DFT results

Crystal  Symmetry  System  Method  Remark  Result  observed
WTiC$_2$  R-3m  -  DFT-PBEsol  -  DOS near E$_F$ (about ±0.2 eV) 0.319 states/eV per atom; mean Fermi velocity ⟨v$_F$⟩ 5.865 10⁵ m/s  -
GaAl$_4$P$_3$Sb$_2$(11-20)  R3m  d$_{slab}$ = 4.1 Å  DFT-PBE  -  electron affinity 3.89 eV  -
TaVN$_2$(100)  Imm2  d$_{slab}$ = 4.3 Å  MACE-MPA-0 (machine-learned potential)  -  surface formation energy 2.09 J/m²  -
Au (gold)  Im-3m  (110) surface plane, d$_{slab}$ = 6.9 Å  PW91  doubtful: it includes the strain energy of another functional's geometry  surface formation energy 0.67 J/m²  Au (fcc, Fm-3m): mean surface energy = 1.4 J/m² (solid surface tension)
CdNiS$_2$  P3m1  substitutional Ga impurity at the Cd site (GaCd), 25% Ga-doped  DFT (LDA)  doubtful: the average over energy may be far from the value at the Fermi level itself, and can even change the other way  DOS near E$_F$ (about ±0.4 eV) 0.790 states/eV per atom; spin polarization near the Fermi level -24.86 %  -
CsI$_3$ (caesium triiodide)  Pnma  (010) surface plane, d$_{slab}$ = 10.2 Å  optB88-vdW  -  calculated direct band gap 1.539 eV  bulk CsI3 (Pnma): band gap = 1.79 eV (single crystal)
HfTaSe$_4$  C2/m  ultrathin sheet, 2 layers thick  PBE+D3(BJ)  -  cleaving energy 0.56 J/m²  -
Ga4P2AsSb  Cm  (010) surface, 4.0 Å film  DFT (LDA)  -  ionization potential 5.37 eV  -
Si2CGe  Pmn21  (100) surface, 10.2 Å film  DFT-PBEsol  -  avg. NN distance r$_{NN}$ 1.991 Å; vertical distance between the film's topmost and bottommost nuclei 9.661 Å; closest atom–atom distance 1.801 Å  -
Ga$_4$B$_2$P$_5$Sb  P3m1  -  DFT-PBE  -  DOS near E$_F$ (about ±0.4 eV) 0.109 states/eV per atom  -
ZrNi$_4$Zn  F-43m  neutral Zr-on-Zn antisite defect (ZrZn), relative to the pure elements, supercell of 24 atoms  LAK  doubtful: it includes the strain energy of another functional's geometry  ΔE$_f$ 0.59 eV  -
rock-salt lead(II) selenide  Fm-3m  -  DFT-PBEsol  -  calculated band gap 0.18 eV  band gap = 0.26 eV (NaCl type, at L)
In$_2$AlNSb$_2$(100)  I-4m2  d$_{slab}$ = 4.1 Å  DFT-PBEsol  -  avg. NN distance r$_{NN}$ 2.355 Å; vertical distance between the film's topmost and bottommost nuclei 4.642 Å; closest atom–atom distance 2.040 Å  -
Al4PSbAs2  I-4  neutral As vacancy (site 1 of 2), 32-atom cell, from the pure elements  PBEsol+D3(BJ)  doubtful: it includes the strain energy of another functional's geometry  ΔE$_f$ 3.86 eV  -
ordered Sn$_{0.5}$Si$_{0.5}$O$_2$(010)  Cmmm  d$_{slab}$ = 12.9 Å  PBE0@PBE  -  electron affinity 4.98 eV  -
CdHgSeTe(11-20)  P3m1  d$_{slab}$ = 8.8 Å  DFT-r2SCAN  -  electron affinity 4.21 eV  -
RbAlO$_2$ (rubidium aluminate)  Pna2$_1$  (010) surface plane, d$_{slab}$ = 11.9 Å  DFT-PBE  -  avg. NN distance r$_{NN}$ 2.028 Å; vertical distance between the film's topmost and bottommost nuclei 11.08 Å; closest atom–atom distance 1.682 Å  -
GaIn$_2$P$_2$As  P3m1  substitutional Pb impurity at the Ga site (PbGa), substituted fraction x = 1/4  DFT-r2SCAN  -  calculated largest energy gap near the Fermi level 0.271 eV; calculated energy gap between occupied and unoccupied states 0.000 eV  -
BaSrGa$_3$Al  P3m1  substitutional Na impurity at the Sr site (NaSr), substituted fraction x = 1/4  PET-OMat-S (machine-learned potential)  -  ΔE$_{sub}$ 1.28 eV  -
NaBiS$_2$ (sodium bismuth disulfide)  -  (11-20)-oriented film, approx. thickness: 8 Å, orientation: {110} (parent cubic basis), substitution: Ti for outermost Bi  DFT-PBEsol  -  avg. NN distance r$_{NN}$ 2.489 Å; thickness t measured between outermost atomic centres 5.993 Å; nearest-neighbour distance from a substitution site to the rest of the slab 2.282 Å  -
ZrNCl (zirconium chloronitride)  -  neutral vacancy on the Zr sublattice (VZr) in a sheet, relative to the pure elements, supercell of 24 atoms  DFT-PBEsol  -  ΔE$_f$ 12.48 eV  -
TaGeSi(0001)  P3$_2$12  d$_{slab}$ = 6.7 Å  PET-MAD-S 1.6 (machine-learned potential)  -  surface formation energy 1.99 J/m²  -
ordered Ge$_{0.9375}$Si$_{0.0625}$  Pm  neutral vacancy on the Ge sublattice (VGe) (site 2 of 15), Ge-rich limit, 32-atom supercell  DFT-PBE  -  ΔE$_f$ 2.14 eV  -
ordered Sn$_{1.5}$Si$_{1.5}$N$_4$  P-6  substitutional S impurity at the N site (SN) (next to 3 Si), substituted fraction x = 1/16  DFT-PBEsol  -  calculated largest energy gap near the Fermi level 0.937 eV; calculated energy gap between occupied and unoccupied states 0.000 eV  -